Compound	Space group	System	Method	Remark	Result	lab value
BC8 C	-	Ga on a lattice site, 1 in 32	PBE	-	theoretical largest gap near E<sub>F</sub> 1.439 eV; theoretical HOMO-LUMO gap 0.000 eV	undoped C (diamond, Fd-3m): band gap 5.4 eV (300 K)
RuPt4	I4/mmm	(110) surface, 5.9 Å film	PBE	-	theoretical band gap 0.00 eV	-
Suzuki phase Na<sub>6</sub>CdCl<sub>8</sub>	-	-	SevenNet-0+D3(BJ) (machine-learned potential)	-	VRH shear modulus G 13.40 GPa; polycrystalline Young's modulus (Hill) 34.09 GPa; second-order elastic constant C<sub>11</sub> 50.06 GPa; second-order elastic constant C<sub>12</sub> 12.36 GPa; second-order elastic constant C<sub>44</sub> 10.64 GPa; ν<sub>VRH</sub> 0.272	-
orthorhombic Ge1 Si3 W2	Amm2	(010) surface, 9.1 Å film	PBEsol	doubtful	electronic DOS in a window of about ±0.2 eV centered on the Fermi energy 0.487 states/eV per atom	-
zinc blende AlAs	F-43m	(110) surface, 8.0 Å film	WC	-	E<sub>vac</sub> − E<sub>VBM</sub> 5.37 eV	AlAs (F-43m): ionisation energy 6 eV
Li4Ta3NbO12	R3	-	HSE06	doubtful: it includes the strain energy of another functional's geometry	formation energy referenced to the R3c phases of LiNbO<sub>3</sub> and LiTaO<sub>3</sub> 1.684 meV/atom	-
α-Si<sub>3</sub>N<sub>4</sub>	P31c	-	PBE+D3(BJ)	doubtful: it includes the strain energy of another functional's geometry	enthalpy of formation -1.12 eV per atom	formation enthalpy -828.7 kJ/mol (powder, 298.15 K, fluorine combustion calorimetry)
rhombohedral Bi1 Sb1 Se3	R3m	neutral Se vacancy (next to 3 Bi), 35-atom cell	PBE+D3(BJ)	-	theoretical largest gap near E<sub>F</sub> 0.308 eV; theoretical HOMO-LUMO gap 0.308 eV	-
rhombohedral Al1 O3 Sc1	R3c	(11-20) surface, 7.7 Å film	PBE	-	mean nearest-neighbour (NN) spacing 1.895 Å; slab thickness between the outermost nuclei 6.703 Å; closest atom–atom distance 1.816 Å	-
orthorhombic Si7 Sn1	Cmm2	neutral Cu at an interstitial site, 24-atom cell, Sn-rich	revPBE	doubtful: it includes the strain energy of another functional's geometry	energy of formation 1.30 eV	-
cubic C4 Si3 Sn1	P-43m	neutral Si antisite on the C site, 32-atom cell, from the pure elements	SCAN	doubtful: it includes the strain energy of another functional's geometry	energy of formation 3.21 eV	-
trigonal Al2 Ga2 N3 P1	P3m1	(11-20) surface, 5.0 Å film	PBE	-	electron affinity χ 4.01 eV	-